Computed values

crystal & space group & system & theory & remark & result & measured \\
\hline
LiN3 (lithium azide) & R-3m & - & PET-OMat-S (machine-learned potential) & doubtful: the cell is unstable against strain in DFT & modulus of rigidity (Hill average) 15.61 GPa; Young's modulus E in the Hill approximation 40.42 GPa; C11 46.02 GPa; C12 13.76 GPa; C13 15.01 GPa; C33 155.0 GPa & - \\
HfZr2GeO8 & C2/m & - & PBEsol & - & mean atomic volume 11.8 Å³/atom & - \\
elpasolite caesium silver bismuth chloride & - & (001) plane strained biaxially by -2.4%, remaining dimensions unchanged & rev-vdW-DF2 & - & strain energy 8.484 meV atom⁻¹; ⟨σ_∥⟩ (tension positive) -1.936 GPa & - \\
Li2SrSe2 & P-3m1 & - & PBEsol & without LO-TO splitting & top zone-centre optical mode 355 cm-1 & - \\
Pb2SnS3 & Immm & +1.5% biaxial strain in the (010) plane, other dimensions held & AM05 & - & strain energy 5.260 meV atom⁻¹; ⟨σ_∥⟩ (tension positive) 2.101 GPa & - \\
ilmenite-type MgGeO3 & R-3 & -3% uniaxial strain along [0001] & AM05 & - & theoretical bandgap 4.00 eV & unstrained MgGeO3 (Pbca): optical gap 5.68 eV (polycrystal, 295 K, diffuse reflectance) \\
alpha-AgGaO2 & R-3m & - & BLYP+D3(BJ) & - & mean atomic volume 12.5 Å³/atom & AgGaO2 (Pna21): volume 13.59 Å³/atom (293 K, diffraction) \\
Co3NiAl4 & Im-3m & - & HSEsol & - & theoretical bandgap 0.00 eV & - \\
Zr4NiCu & I422 & - & WC & - & mean density of states in a window of roughly ±0.2 eV centred on E_F 1.099 states/eV per atom & - \\
SnTiO3 & P21/m & - & HSE06 & - & theoretical bandgap 3.09 eV & SnTiO3 (R-3): band gap 1.82 eV (powder, diffuse reflectance) \\
TiTaNb2N4 & P4mm & - & PBEsol & - & mean density of states in a window of roughly ±0.2 eV centred on E_F 0.430 states/eV per atom; modulus of rigidity (Hill average) 156.6 GPa; Young's modulus E in the Hill approximation 405.6 GPa; C11 530.1 GPa; C12 289.3 GPa; C13 194.2 GPa & - \\
AlSnGe2C3N & Pm & - & HSE06 & - & enthalpy of formation 0.18 eV per atom & - \\
W2Ni & Cmmm & - & r2SCAN & without LO-TO splitting & top zone-centre optical mode 225 cm-1 & - \\
SrLuAuS3 & Cmcm & - & PET-OMAD-S (machine-learned potential) & - & enthalpy of formation -1.50 eV per atom & - \\
LiIn2SbTe2 & I-4m2 & under biaxial strain of +0.75% in the (110) plane & PET-OMAD-S (machine-learned potential) & - & mean atomic volume 33.4 Å³/atom & - \\
SrPdMg & P-6m2 & on the lattice of SrPdIn & r2SCAN & - & mean distance to the closest neighbouring atom 2.943 Å; mean distance d_avg of the 3 nearest atoms from the Mg site 2.678 Å & - \\